With r²SCAN0, we obtain for cubic elpasolite Cs2KInCl6 a theoretical Eg of 6.35 eV.

With r2SCAN meta-GGA, we obtain for TiRhCuPb in F-43m, No. 216 a lowest ω_opt(Γ) (< 0 if imaginary) of 98.44 cm-1.

Calculations on Lu2BiAsO8 in C2 (+2.4% biaxial strain in the (001) plane) with r²SCAN+rVV10 (remark: doubtful: the cells may differ in a second way, such as a distortion that only some of them made, so their differences needn't come from the stated change) yield a theoretical smallest direct gap of 1.868 eV.

With MN12-SX, we obtain for Ba3SiS4O in R3m, No. 160 a theoretical smallest direct gap of 3.562 eV.

Calculations on cubic antiperovskite Ca3AuN (+2.4% uniaxial strain along [001], other dimensions held) with r²SCAN+SOC yield a density of states within about 0.2 eV of the Fermi energy of 0.410 states/eV per atom, an elastic strain energy of 4.435 meV per atom and an applied uniaxial stress (σ > 0 for tension) of 2.574 GPa.

Calculations on Zr2CoGe in P21/m, No. 11 with r2SCAN meta-GGA (remark: without LO-TO splitting) yield an ω_max(Γ) of 237 cm-1.

Calculations on MgPb2SSe2 in Cmc21, No. 36 (on the lattice of MgHg2SSe2) with BLYP yield a theoretical Eg of 0.53 eV.

Experiment gives Bi2SeO5 (Aem2) a = 11.425, b = 16.244, c = 5.487 Å (293 K, diffraction, on the paper's own axes). With r²SCAN+D3(BJ), we obtain for alpha-Bi2SeO5 (+0.8% biaxial strain in the (100) plane) an a of 11.28 Å, a unit-cell parameter b of 16.40 Å, a unit cell dimension c of 5.524 Å, a mass density of 7.499 g/cm3, a mean nearest-neighbor separation of 1.929 Å and a smallest first-neighbour distance of oxygen of 1.694 Å.

Calculations on K2AlTlTe4 in I-42m, No. 121 with r²SCAN+D3(BJ)-ATM (remark: without LO-TO splitting) yield an ω_max(Γ) of 296 cm-1.

Calculations on Sc2CuO4 in P4/ncc, No. 130 with PBEsol+DMFT (remark: not the ground state) yield a largest local d moment surviving at long times in the paramagnet of 0.762 μ_B and a largest unscreened (instantaneous) d-shell local moment of 0.912 μ_B.

With DFT (PBEsol), we obtain for BaGa3Al in I4mm, No. 107 a formation enthalpy of -0.43 eV per atom.

Calculations on Y6MoO12 in R-3, No. 148 (+4.5% shear strain between [11-20] and [1-100]) with HSE06 hybrid DFT yield a theoretical Eg of 3.63 eV.